Compound, Symmetry, Case, Theory, Atomic volume [Å3/atom], measured
ScGaN2, R-3m, -, LDA, 10.0, -
hexagonal PtNb, #194, -, MACE-MPA-0 (machine-learned potential), 19.2, -
cubic strontium fluoride, #225, -, LDA, 15.2, volume = 15.54 Å³/atom (diffraction)
wurtzite zinc selenide, -, -, WC, 23.0, volume = 22.39 Å³/atom (diffraction)
Sn7Ge, P-43m, -, GFN1-xTB (tight binding), 32.7, -
C40 chromium disilicide, -, -, LDA, 11.3, volume = 12.02 Å³/atom (diffraction)
gold, -, -1% isotropic strain within the (001) plane, PW91, 18.0, unstrained Au (Fm-3m): volume = 16.96 Å³/atom (diffraction)
tetragonal ordered Sc₀.₅In₀.₅N, #129, -, r2SCAN, 12.1, -
hexagonal ordered ZnS₀.₅Se₀.₅, #187, -, revPBE, 18.4, -
tetragonal Al₄Cu, #139, -, r2SCAN, 14.8, -
copper, -, -1.5% isotropic strain within the (001) plane, GFN1-xTB (tight binding), 13.9, "unstrained Cu (Fm-3m): volume = 11.79 Å³/atom (293 K, diffraction)"
rhombohedral diyttrium carbide, #166, at a pressure of 4.5 GPa, PBEsol, 20.9, Y2C (R-3m) at ambient pressure: volume = 22.71 Å³/atom (diffraction)